In the lab, Cs2KVF6 (Fm-3m) shows a density of 4.2 g/cm³ (elpasolite, powder). Cs2KVF6 (Fm-3m) was studied in DFT-r2SCAN, where its calculated density equals 4.23 g/cc, its E_hull (compound itself excluded from the hull) equals -45 meV atom⁻¹ and its cohesion energy equals 4.44 eV/atom.
As measured, Eu2SiO4 (Pnma) has a volume of 14.10 Å³/atom (diffraction). europium(II) orthosilicate (P2₁/m) was studied in DFT-PBE, where its average volume per atom equals 15.3 Å^3/atom.
Within DFT-HSE06, PbNb(BF₄)F₆ (P1) is found to have a calculated min. direct gap of 6.34 eV.
Within r2SCAN+rVV10, TaNbO₃F₄ (P2₁) is found to have a magnetic moment of 0.00 μ_B/atom.